Calculated properties

Formula  Symmetry  System  lab value  Theory  Remark  Result
Rh2IrSi2  P-3m1  nonmagnetic calculation  -  DFT (PBE)  -  mean atomic volume 14 Å³ per atom
Mn3Fe2SiO8  R3m  -  -  r2SCAN+U  -  calculated density 4.75 g/cm^3
vanadium(III) bromide  P-1  -  -  r2SCAN+U+rVV10  -  mean atomic volume 27 Å³ per atom
NaBaPdH3  P63/mmc  -  -  DFT (PBE)  -  calculated density 4.55 g/cm^3; cohesive energy 2.67 eV per atom
Os2VAl  P4/mmm  -  -  r2SCAN meta-GGA  -  calculated density 14.11 g/cm^3; signed distance to the hull of all other phases (positive above) 23 meV/atom; cohesive energy 6.68 eV per atom
UCN  C2/m  -  -  r2SCAN meta-GGA  -  formation energy per atom -0.9 eV per atom
alpha′-zirconium molybdate  -  -  -  HSE06 hybrid DFT  -  net magnetization 0.0 μB per atom
fergusonite praseodymium niobate  -  -  -  r2SCAN meta-GGA  4f moments left out  net magnetization 0.0 μB per atom
Bi4O5Se  C2/m  -  -  r2SCAN+rVV10  -  calculated density 9.38 g/cm^3; signed distance to the hull of all other phases (positive above) 56 meV/atom; cohesive energy 3.89 eV per atom
Gd2CuAgGe2  Pmn21  -  -  r2SCAN meta-GGA  -  calculated VBM–CBM gap 0.0 eV
Ti3Co5B2  P4/mbm  -  -  r2SCAN meta-GGA  -  formation energy per atom -0.5 eV per atom
Li3RhIn2  Cmmm  -  -  r2SCAN meta-GGA  -  mean atomic volume 17 Å³ per atom
Y2TiWO8  I-4  -  -  r2SCANh  -  calculated VBM–CBM gap 4.3 eV
KPd3O6  C2221  -  -  DFT (PBE)  -  maximum atomic magnetic moment μ_max 0.39 Bohr magnetons; magnetisation μ0M 0.01 T; magnitude of the spin polarization at the Fermi level 5 %; lowest energy among non-FM spin configurations, referenced to FM 155 meV per magnetic atom
CsAgCd2F6  Pmc21  -  -  r2SCAN+rVV10  -  mean atomic volume 16 Å³ per atom
chalcopyrite zinc silicon arsenide  I-42d  -  smallest direct gap = 2.12 eV (300 K, reflectance spectra), density = 4.7 g/cm³ (chalcopyrite)  HSE06 hybrid DFT  -  calculated Eg (direct) 1.78 eV; calculated density 4.66 g/cm^3; signed distance to the hull of all other phases (positive above) -101 meV/atom
BaPb2I3Cl3  P-6  -  -  HSE06+D3  -  mean atomic volume 30 Å³ per atom
LiMn2Ga2As4  C2  -  -  r2SCAN meta-GGA  -  formation energy per atom -0.4 eV per atom
IrHg  P4/mmm  -  -  r2SCAN meta-GGA  -  formation energy per atom 0.6 eV per atom
Cu2NiO4  Fd-3m  -  -  r2SCAN meta-GGA  -  formation energy per atom -0.7 eV per atom
AuScS2  R-3m  -  -  DFT (PBE)  -  calculated density 5.48 g/cm^3; signed distance to the hull of all other phases (positive above) 24 meV/atom; cohesive energy 4.54 eV per atom
Si2Te3I2  P-1  -  -  r2SCAN+D4  -  calculated density 4.30 g/cm^3; signed distance to the hull of all other phases (positive above) 34 meV/atom
Li3Cr3SiO8  P2/m  -  -  r2SCAN+U  -  net magnetization 0.0 μB per atom
Ti6O  C2/m  -  -  DFT (PBE)  -  formation energy per atom -0.8 eV per atom
BaPd2Bi2  P4/nmm  -  -  r2SCAN+rVV10  -  formation energy per atom -0.7 eV per atom
La3BiO4Cl4  Amm2  -  -  r2SCAN+rVV10  -  calculated VBM–CBM gap 4.3 eV
NaSnS2  R-3m  -  -  r2SCAN meta-GGA  -  modulus of elasticity in shear 26 GPa; Young's modulus 66 GPa
SrAgGe  P63/mmc  no spin  -  r2SCAN meta-GGA  -  K0 49 GPa
CrAl8  R-3  -  -  r2SCAN meta-GGA  -  net magnetization 0.0 μB per atom
Ba2YbF6  P-3m1  -  -  DFT (PBE)  -  mean atomic volume 17 Å³ per atom
orthorhombic AgTaO3  Cmcm  -  AgTaO3 (R3c): volume = 12.10 Å³/atom (diffraction)  HSE06 hybrid DFT  -  mean atomic volume 12 Å³ per atom
SiO2  R-3m  -  SiO2 (amorphous): formation enthalpy = -903.49 kJ/mol (298.15 K)  r2SCAN+rVV10  -  formation energy per atom -3.0 eV per atom